Computed values

C4H4N8O2 (P21/c) / r2SCAN+rVV10 / atomic volume 9.6 Å3/atom; vs expt.: volume = 10.03 Å³/atom (153 K, diffraction)
ReBi2O6 (Aea2) / DFT (r2SCAN) / atomic volume 13.3 Å3/atom
Ba2MgPt4Sb3 (P-4m2) / DFT (r2SCAN) / atomic volume 23.8 Å3/atom
HfRh2Ba3O9 (P-3m1) / DFT (r2SCAN) / atomic volume 13.3 Å3/atom
Co2PtSe6 (C2/m) / r2SCAN+rVV10 / atomic volume 19.8 Å3/atom
Np2Al2O5 (P4/mmm) / DFT (r2SCAN) / atomic volume 11.5 Å3/atom
FeCa2Si2 (C2/m) / DFT (r2SCAN) / atomic volume 20.6 Å3/atom
Ce2SiCl2 (R-3m) / r2SCAN+rVV10 / atomic volume 29.5 Å3/atom
Al3CuHf3Si2 (P-62m) / DFT (r2SCAN) / atomic volume 16.1 Å3/atom
CuAg3Cs4F12 (Im-3m) / r2SCAN+U / atomic volume 16.9 Å3/atom
RhAuBr4 (C2/c) / r2SCAN+rVV10 / atomic volume 30.6 Å3/atom
Sr3Ce2HfAs6 (C2/m) / r2SCAN+rVV10 / atomic volume 27.0 Å3/atom